Calculated properties

According to r²SCAN, the Hf3TaFe4 (110) surface (P4/mmm) (6.5 Å thick film) has a magnetic moment of 0.51 Bohr magnetons per atom.
At the PBEsol+SOC level, NdTe2 (P4/nmm) shows a magnetic moment of 1.05 Bohr magnetons per atom.
According to rev-vdW-DF2, MnNiZn6 (P4/mmm) has a magnetic moment of 0.34 Bohr magnetons per atom.
At the r²SCAN level, Mn3Fe9Co2Ni (Cm) shows a magnetic moment of 2.68 Bohr magnetons per atom.
According to HSE, a slab model of the (100) surface of Co3Pt4Ni2 (roughly 8 angstroms thick, using the ordered phase's crystallographic axes) has a magnetic moment of 1.13 Bohr magnetons per atom.
At the r²SCAN level, the (100) surface of CeIr2Sn2 (P4/nmm) (4.4 Å film) shows a magnetic moment of 0.01 Bohr magnetons per atom.
According to GGA-PBEsol, the (100) surface of Li2MnTeO6 (C2) (9.5 Å film) has a magnetic moment of 0.30 Bohr magnetons per atom.
According to r²SCAN, the BaOsFeO6 (11-20) surface (P312) (7.6 Å thick film) has a magnetic moment of 0.52 Bohr magnetons per atom.
At the DFT-LDA level, the LiAg3Ru2O6 (010) surface (C2/m) (4.4 Å thick film) shows a magnetic moment of 0.05 Bohr magnetons per atom.
At the HSE level, the Mn4CuAl5 (110) surface (P4/mmm) (7.8 Å thick film) shows a magnetic moment of 1.36 Bohr magnetons per atom.
According to HSE06+SOC, CrGe2F6 (P-1) has a magnetic moment of 0.44 Bohr magnetons per atom.
At the HISS level, the MnBiS2Br (100) surface (C2/m) (12.5 Å thick film) (remark: not the ground state) shows a magnetic moment of 1.00 Bohr magnetons per atom.
At the GGA-PBEsol level, CoNi6Sb (P4/mmm) shows a magnetic moment of 0.51 Bohr magnetons per atom.
According to GGA-PBEsol, a slab model of the (010) surface of MgNi5 (~11 Å thick, outermost Ni replaced by Au) has a magnetic moment of 0.17 Bohr magnetons per atom.
According to r²SCAN, the Co3PdNi2 (11-20) surface (P-6m2) (6.3 Å thick film) has a magnetic moment of 1.29 Bohr magnetons per atom.
According to HSE, the MnPd3Al4 (110) surface (P4/mmm) (10.5 Å thick film) has a magnetic moment of 0.45 Bohr magnetons per atom.
According to GGA-PBEsol, the PdNi3 (11-20) surface (R-3m) (7.7 Å thick film) has a magnetic moment of 0.61 Bohr magnetons per atom.
According to DFT-LDA, the trivanadium tetrasulfide (110) surface (C2/m) (6.1 Å thick film) (remark: not the ground state) has a magnetic moment of 0.23 Bohr magnetons per atom.
According to GGA-PBEsol, MgCoO3 (R-3) has a magnetic moment of 0.20 Bohr magnetons per atom.
At the HISS level, the K2AuCoO4 (010) surface (Amm2) (11.1 Å thick film) shows a magnetic moment of 0.25 Bohr magnetons per atom.
At the GGA-PBEsol level, the MnFeHfSi2 (100) surface (I-4m2) (5.5 Å thick film) shows a magnetic moment of 0.54 Bohr magnetons per atom.
According to vdW-DF-cx, HgIrCl6 (C2) has a magnetic moment of 0.00 Bohr magnetons per atom.
According to HSE, the Co5Pd (10-10) surface (P-3m1) (6.6 Å thick film) (remark: doubtful: the cells may be in different spin or electronic states, so their differences needn't come from the stated change) has a magnetic moment of 1.72 Bohr magnetons per atom.
According to r²SCAN, MnSn4Te2Se3 (Cm) has a magnetic moment of 0.50 Bohr magnetons per atom.
According to GGA-PBEsol, cubic perovskite SrFeO3 (Pm-3m) has a magnetic moment of 0.68 Bohr magnetons per atom. Measurements on it find a saturation moment per atom of 0.7 μB (in a saturating field, 4 K, pulsed-field magnetization along [111]).
According to GGA-PBEsol, the YFePdSi2 (100) surface (I-4m2) (5.9 Å thick film) (remark: doubtful) has a magnetic moment of 0.11 Bohr magnetons per atom.
According to OFR2, VAu2 (Cmcm) has a magnetic moment of 0.63 Bohr magnetons per atom.
According to GGA-PBEsol, the orthorhombic MnCoGe (010) surface (3.7 Å thick film) has a magnetic moment of 1.54 Bohr magnetons per atom.
At the GGA-PBEsol level, CrPd3Pt (Cm) shows a magnetic moment of 0.55 Bohr magnetons per atom.
At the GGA-PBEsol level, the TaCo3 (100) surface (I4/mmm) (7.2 Å thick film) shows a magnetic moment of 0.54 Bohr magnetons per atom.
According to DFT-LDA, Cu2IrBr6 (R-3) has a magnetic moment of 0.09 Bohr magnetons per atom.
According to r²SCAN, the TaRuCo (10-10) surface (P63/mmc) (7.3 Å thick film) has a magnetic moment of 0.18 Bohr magnetons per atom.